First-principles data

YLuF₆ (space group P2/m), neutral vacancy on the F sublattice (V_F) (next to 3 F, 2 Lu and 1 Y), 32-atom cell, from the pure elements / DFT (PBE) (remark: doubtful: it includes the strain energy of another functional's geometry) / ΔEf 6.33 eV
LaYO3, (010) film, about 8 Å thick (on the ordered crystal's own axes) / HSE06@PBE / IP 5.42 eV
(0001) hexagonal close-packed Lu surface, 8.0 Å film / DFT (PBEsol) / WF 3.38 eV; vs experimental value: Lu (hcp, P63/mmc): work function 3.3 eV
LiNbO3-type LiTaO₃, Mg substitutional on Li (Mg_Li), 1 in 8 / rev-vdW-DF2 (remark: doubtful: it includes the strain energy of another functional's geometry) / ΔE_sub 0.26 eV
Pd (space group Fm-3m), (001) surface, 21.3 Å film / DFT (PBEsol) / WF 5.22 eV; vs experimental value: Pd (Fm-3m): work function 5.1 eV (approximate value, as contact metal)
PdNb₂Se₆, two-dimensional (2D) nanosheet / DFT (PBEsol) / electronic density of states near the Fermi level (within about 0.4 eV) 0.224 states/eV per atom
In2GaTe4 (space group P3m1), sheet, 2 layers / PBE+rVV10L / computed electronic band gap 0.00 eV
SiGeO₄ (space group P2₁/c) / DFT-LDA / V/N 8.3 Å³/atom
TiMoRe2 (space group Fm-3m), (110) surface, 8.8 Å film / DFT (PBEsol) (remark: doubtful: it includes the strain energy of another functional's geometry) / surface energy per unit area 3.52 J/m^2
zircon-type ScPO4 (space group I41/amd) / r2SCAN meta-GGA / computed largest energy gap near the Fermi level 5.100 eV / computed occupied-unoccupied gap 5.100 eV; vs experimental value: optical gap 7.5 eV (powder, exciton peak in VUV luminescence excitation spectrum)
(112̄0) Re₃N surface (space group P6̄m2), 5.6 Å film / r2SCAN meta-GGA / electronic density of states near the Fermi level (within about 0.2 eV) 0.539 states/eV per atom
(010) CrNiTe₂ surface (space group Imm2), 5.7 Å film / DFT (PBE) / WF 4.68 eV
TaNbS₄ (space group P2/m) / WC (remark: doubtful: it includes the strain energy of another functional's geometry) / mixing energy relative to TaS₂ and NbS₂ in the P3̄m1 structure -2.267 meV per atom
Ti3Pb (space group P63/mmc), (0001) surface, 7.1 Å film / EAM (force field) / surface energy per unit area 0.84 J/m^2
(010) Sc₃InN₄ surface (space group C2/m), 4.8 Å film / DFT (PBEsol) / surface energy per unit area 2.78 J/m^2
MgZnSe₂ (space group R3m) / HSE06+D3(BJ) / computed largest energy gap near the Fermi level 2.767 eV / computed occupied-unoccupied gap 2.767 eV
MnCoAl2 (space group P4/mmm), (110) surface, 4.0 Å film / DFT (PBEsol) / computed electronic band gap 0.00 eV
α-GeSe (space group Pnma), two-dimensional (2D) nanosheet, 3 layers / r2SCAN meta-GGA / E_vac − E_CBM 3.58 eV; vs experimental value: GeSe (Pnma): electron affinity 4.27 eV (ionisation energy less the band gap)
(100) PtNiAl₂ surface (space group P2₁), 4.7 Å film / DFT (PBEsol) / surface energy per unit area 1.78 J/m^2
Cu4InGa3O8 (space group P2/m), Si substituting for Ga (site 1 of 3), 1 in 6 / r2SCAN meta-GGA / ΔE_sub 0.27 eV
Ta2O5 (space group Cmmm) / HSE06@PBE / computed electronic band gap 3.98 eV; vs experimental value: Ta2O5 (phase not stated): band gap 3.85 eV (crystalline)
wurtzite AlP (space group P6₃mc), neutral antisite Al on the P sublattice (Al_P), 36-atom cell / r2SCAN meta-GGA / mean outward displacement of first-shell atoms from the defect site 0.170 Å / maximum change in position of a host atom 0.195 Å
Cu₃In₂AlO₆ (space group C2/m), neutral vacancy on the O sublattice (V_O) (next to 1 Al and 1 Cu), 36-atom cell / r2SCAN+D3(BJ) / computed largest energy gap near the Fermi level 1.658 eV / computed occupied-unoccupied gap 1.658 eV
HfMoAs2 (space group Imm2), neutral As vacancy (next to 4 Hf and 2 Mo), 36-atom cell, from the pure elements / WC (remark: doubtful: it includes the strain energy of another functional's geometry) / ΔEf 3.52 eV